Calculated properties

According to r2SCAN meta-GGA, distorted infinite-layer CaFeO2 has a bulk modulus B of 103 GPa.

According to r2SCAN+U, Ca8Cr7F40Tl (P-1) has a bulk modulus B of 55 GPa.

At the r2SCAN meta-GGA level, Ca2Ge2Li (C2/m) shows a bulk modulus B of 43 GPa.

At the r2SCAN meta-GGA level, Sn2YZn (P4/nmm) shows a bulk modulus B of 67 GPa.

According to r2SCAN meta-GGA, Au3I6MnO18 (P-1) has a bulk modulus B of 27 GPa.

According to r2SCAN+rVV10, La2ZnSb4 (P-4m2) has a bulk modulus B of 62 GPa.

According to r2SCAN meta-GGA, titanium pyroarsenate (C2/c) has a bulk modulus B of 92 GPa.

At the r2SCAN+rVV10 level, LiCaSb (Pnma) shows a bulk modulus B of 39 GPa.

At the r2SCAN meta-GGA level, MnO28P8Zr3 (P1) shows a bulk modulus B of 41 GPa.

Experimentally, Ba2MgSi2O7 (C2/c) has a bulk modulus of 85 GPa (high-pressure synchrotron X-ray diffraction). According to r2SCAN meta-GGA, Ba2MgSi2O7 (C2/c) has a bulk modulus B of 82 GPa.

According to r2SCAN+rVV10, N2O5Zr4 (I4cm) has a bulk modulus B of 233 GPa.

At the r2SCAN meta-GGA level, Ni7Tc3 (C2/m) shows a bulk modulus B of 231 GPa.

At the r2SCAN meta-GGA level, Ir2Zn5 (C2/c) shows a bulk modulus B of 126 GPa.

According to r2SCAN+rVV10, Ba2BiIrO6 (R-3) has a bulk modulus B of 142 GPa.

At the r2SCAN+rVV10 level, Ag12HgS6 (R-3) shows a bulk modulus B of 56 GPa.

At the r2SCAN meta-GGA level, Nb2O4Sr (Pbcm) shows a bulk modulus B of 160 GPa.